First-principles data

Cu2ScAlO4 [P-3m1] was studied in GW (G₀W₀@PBE), where its computed energy gap equals 2.99 eV.
In experiments on HgO (Pnma), the band gap is 2.2 eV (at an unstated temperature). HgO (mercuric oxide) [No. 160] was studied in PBE, where its computed energy gap equals 0.00 eV.
AlGaPSb [No. 25] was studied in rev-vdW-DF2 (remark: doubtful: the gap is so narrow that the bands may be crossed or inverted), where its computed energy gap equals 0.13 eV.
As measured, Al0.25Ga0.75N (alloy) has an optical gap of 4.2 eV (film, nanostructure, 10 K, approximate absorption edge, waveguide layer in GaN quantum dot heterostructure, photoluminescence excitation). Within HSE06@PBE, Ga3AlN4 [Pm] (-0.75% biaxial strain in the (001) plane) is found to have a computed energy gap of 3.54 eV.